Simulation summary

We ran DFT-r2SCAN on B2 YZn [No. 221] (biaxially strained by +2% in the (001) plane) and found that its cell volume per atom is 23.2 A^3/atom. In the lab, unstrained YZn (Pm-3m) shows a volume of 22.56 Å³/atom (diffraction).
When CsCl-type RhIn is calculated with rev-vdW-DF2, the average DOS within approximately ±0.2 eV of the Fermi level is 0.577 states/eV per atom, the average electron speed at the Fermi level is 3.789 10⁵ m/s, the Drude plasma energy ħω_p averaged over directions is 4.893 eV and the direction-averaged ρλ is 11.97 10⁻¹⁶ Ω m².